Calculated properties

At the B3LYP level, InGaN2 (P3m1, #156) shows a calculated band gap of 1.8 eV. As measured, In0.5Ga0.5N (alloy, wurtzite, P63mc) has a band gap of 1.75 eV (film, 295 K, optical absorption). According to LDA, cubic zirconia (Fm-3m, #225) (remark: without LO-TO splitting) has a top optical phonon of 580 cm-1. Measurements on ZrO2 (monoclinic, P21/c) find a highest zone-centre phonon of 753 cm⁻¹ (powder, Raman spectroscopy). At the RPBE level, CSi2N4 (P21/m, #11) (-1% uniaxial strain along [010]) shows a calculated band gap of 2.3 eV. At the SevenNet-0 (machine-learned potential) level, CdZn2Ga2O6 (R3m, #160) shows a lowest optical phonon at the zone centre (negative if imaginary) of 42.34 cm⁻¹.